Calculations on ThNi8BeSi4 [I4/mcm] with PBEsol yield a volume of 11.9 Å³/atom.
Calculations on RhPdIn₂ [Fm3̄m] with r²SCAN yield a volume of 16.9 Å³/atom.
Calculations on TiBr₃ (titanium tribromide) [P1̄] with r2SCAN+U+rVV10 yield a volume of 28.6 Å³/atom. In the lab, TiBr3 (P-1) shows a volume of 27.89 Å³/atom (diffraction).
With r²SCAN, we obtain for Nb₂Rh₆B [P4/mmm] a volume of 13.9 Å³/atom.
With r²SCAN, we obtain for Sc₂ZrCl₄ [P2₁/m] a volume of 25.0 Å³/atom.
With r²SCAN, we obtain for Mn5Ge2Si [Cmcm] a volume of 13.5 Å³/atom.
With r²SCAN, we obtain for MgMn₄S₈ [R3̄m] a volume of 19.3 Å³/atom.
Calculations on KFe₂(PO₄)₂ [R3̄] with r²SCAN yield a volume of 13.1 Å³/atom.
With PBE, we obtain for SrNpO₄ [R3̄m] a volume of 13.8 Å³/atom.
With PBE, we obtain for Mn₃Rh₂Ir₂ [I4/mmm] a volume of 13.5 Å³/atom.
With r2SCAN+rVV10, we obtain for MgCr2Te4 [Fd-3m] a volume of 27.7 Å³/atom.
Calculations on H₃Si₂BO₄ [I4₁] with PBE yield a volume of 28.3 Å³/atom.
Calculations on Nb2CP [P63/mmc] with PBE yield a volume of 13.7 Å³/atom.
Calculations on LiMnF₄ [C2/m] with r²SCAN yield a volume of 10.8 Å³/atom.
Calculations on Mg(BF₄)I [Cm] with r²SCAN yield a volume of 17.1 Å³/atom.
With r2SCAN+rVV10, we obtain for LuAsOBr [P3̄m1] a volume of 21.5 Å³/atom.
Calculations on Ba₂BiF [I4/mmm] with r²SCAN yield a volume of 34.1 Å³/atom.
Calculations on CsInTe₂ [C2/c] with r2SCAN+rVV10 yield a volume of 42.9 Å³/atom.
Calculations on RbAlSbCl7 [Cc] with PBE yield a volume of 38.4 Å³/atom.
Calculations on CeFe₄B₄ [P4₂/n] with r²SCAN yield a volume of 10.6 Å³/atom.
With r²SCAN, we obtain for BaVRuH₆ [Fdd2] a volume of 12.0 Å³/atom.
Calculations on ScMn2Co3 [R-3m] with r²SCAN yield a volume of 13.9 Å³/atom.
With r²SCAN, we obtain for CaMn₃Si₂ [P6/mmm] a volume of 16.4 Å³/atom.
Calculations on Mn2AlSbO6 [R3] with r²SCAN yield a volume of 10.9 Å³/atom.
Calculations on vacancy-ordered double perovskite cesium hexaiodostannate(IV) with PBE yield a volume of 48.5 Å³/atom. Experimentally, Cs2SnI6 (Fm-3m) has a volume of 43.67 Å³/atom (293 K, diffraction).
Calculations on NaCuSe [P4/nmm] with r²SCAN yield a volume of 18.6 Å³/atom. Measurements on NaCuSe (P4/nmm) find a volume of 19.11 Å³/atom (diffraction).
With r²SCAN, we obtain for Hf₄Rh₅Sn₄ [P4̄3m] a volume of 19.5 Å³/atom.
Calculations on La2Th4Pb2C [I4/mmm] with r2SCAN+rVV10 yield a volume of 28.5 Å³/atom.
Calculations on YFe₂Br [P3̄m1] with r2SCAN+rVV10 yield a volume of 21.4 Å³/atom.
Calculations on LaPdAuInSn [P4/nmm] with r²SCAN yield a volume of 23.4 Å³/atom.
With r²SCAN, we obtain for MnFe₇C [I4mm] a volume of 11.3 Å³/atom.
Calculations on Fe₅B₂P [I4/mcm] with r²SCAN yield a volume of 9.7 Å³/atom. In experiments on it, the volume is 9.70 Å³/atom (diffraction).